Computed values

1. CuIn2Bi (space group #160), +2.4% biaxial strain in the (0001) plane, other dimensions held: r²SCAN average DOS within approximately ±0.2 eV of the Fermi level 0.412 states/eV per atom, mean carrier speed at the Fermi energy 9.321 10⁵ m/s, mean biaxial stress (tension positive) 2.562 GPa
2. Ta2Ag9Ni (space group P4/mmm): r²SCAN (remark: doubtful) average DOS within approximately ±0.4 eV of the Fermi level 0.774 states/eV per atom
3. rhombohedral double perovskite Ba2BiTaO6, at 4 GPa: HSE06 calculated minimum vertical band gap 3.547 eV, median photon energy hν for optical transitions 8.800 eV; vs experiment: Ba2BiTaO6 (R-3): band gap = 3.2 eV (film, 40 nm, optical absorption)
4. chalcopyrite CuGaSe2 (space group I-42d): EV93 calculated bandgap energy 0.6 eV; vs experiment: band gap = 1.66 eV (chalcopyrite)
5. C4H6Te2 (space group #43): rVV10 hole effective mass m_h* harmonically averaged over directions 2.028 m_0
6. Nb3VAs4Te4 (space group #5), at 2 GPa: r²SCAN lattice parameter a 6.496 Å, lattice constant b 12.77 Å, unit-cell edge length c 6.498 Å, D_calc 7.595 g/cm^3, mean nearest-neighbour (NN) spacing 2.704 Å, shortest bond length from V to its first coordination sphere 2.756 Å
7. AuCu3-type YSn3 (space group #221): PBEsol+SOC calculated bandgap energy 0.0 eV
8. CsRhS2 (space group R3m): rVV10 formation energy -0.9 eV/atom
9. PbSn2ZnS4 (space group #25): TPSS (remark: doubtful: it includes the strain energy of another functional's geometry) formation energy -0.4 eV/atom
10. Ni3Sn4 (space group #12), -2.4% uniaxial strain along [100]: SevenNet-l3i5 (machine-learned potential) energy relative to the unstrained structure 2.563 meV/atom, longitudinal stress in uniaxial tension (+) or compression (−) -1.888 GPa
11. C18H10Cl2O2Te2 (space group P21/c): r2SCAN+D4 calculated minimum vertical band gap 1.139 eV
12. Au3CuInBi (space group P3m1): TM average DOS within approximately ±0.2 eV of the Fermi level 0.389 states/eV per atom